Formula; Space group; System; Method; Remark; Result; experiment
TbNaO2; No. 141; -1% (001) biaxial strain; PBEsol+SOC; doubtful: the gap is so narrow that the bands may be crossed or inverted; calculated bandgap 0.04 eV; -
BiInS3; No. 36; -; MACE-MPA-0+D3(BJ) (machine-learned potential); without LO-TO splitting; highest phonon wavenumber at q = 0 (without LO–TO splitting) 308 1/cm; -
GaInTe; No. 156; ε_[0001] = -1%, uniaxial; PET-OMAD-S (machine-learned potential); -; softest optical mode frequency at q = 0 (negative if unstable) 72.03 1/cm; -
Cd3BeS2Te2; No. 42; -; PET-OMAD-S (machine-learned potential); -; volume 25.9 A^3/atom; -
CsPN2; No. 227; -; TASK; doubtful; orientationally averaged effective hole mass (harmonic average) 0.721 m₀; -
B3PAsSb; P3m1; -1.5% biaxial strain in the (0001) plane; PET-MAD-S 1.6 (machine-learned potential); -; "softest optical mode frequency at q = 0 (negative if unstable) 101.3 1/cm; lattice thermal conductivity at 300 K, averaged over x, y and z 215.5 W/(m·K); κL (⊥ c, 300 K) 269.7 W/(m·K); c-axis κ_lat at 300 K 107.3 W/(m·K); directionally averaged lattice thermal conductivity at 300 K without isotope scattering 252.2 W/(m·K)"; -
RhSrSi6; No. 123; using the SrRhAl6 cell parameters; r2SCAN meta-GGA; doubtful: a control may not isolate what it is meant to, or may not be quite as described; DOS near EF (about ±0.2 eV) 0.282 states/eV per atom; -
Ag2SrS2; No. 164; -; DFT-LDA; -; calculated Eg (direct) 0.681 eV; -
AgZn4Y; No. 216; -; DFT (PBEsol); -; softest optical mode frequency at q = 0 (negative if unstable) 68.41 1/cm; -
PtCu; No. 123; -; HSE06 hybrid DFT; -; calculated bandgap 0.00 eV; -
HfPt; P21/m; -; HSE12s; -; calculated bandgap 0.00 eV; -
SnSSe; No. 24; using the GeSSe cell parameters; HSE06 hybrid DFT; -; calculated Eg (direct) 2.394 eV; -
RuLi2Cl6; No. 148; -; r2SCAN+D3(BJ); -; ΔHf -1.38 eV atom⁻¹; -
A15 PtMo3; -; -; r2SCAN meta-GGA; -; "crystallographic density Dx 12.95 g/cm^3; mean distance to the closest neighbouring atom 2.566 Å; lattice parameter a 4.985 Å; mean Pt-site bond distance (CN = 12) 2.787 Å"; a = 4.987 Å (diffraction)
InPtZr; No. 216; -; r2SCAN meta-GGA; without LO-TO splitting; highest phonon wavenumber at q = 0 (without LO–TO splitting) 174 1/cm; -
Zr2Cu4Se3S3; No. 8; -; DFT (PBEsol); doubtful: the gap is so narrow that the bands may be inverted; orientationally averaged effective hole mass (harmonic average) 0.492 m₀; -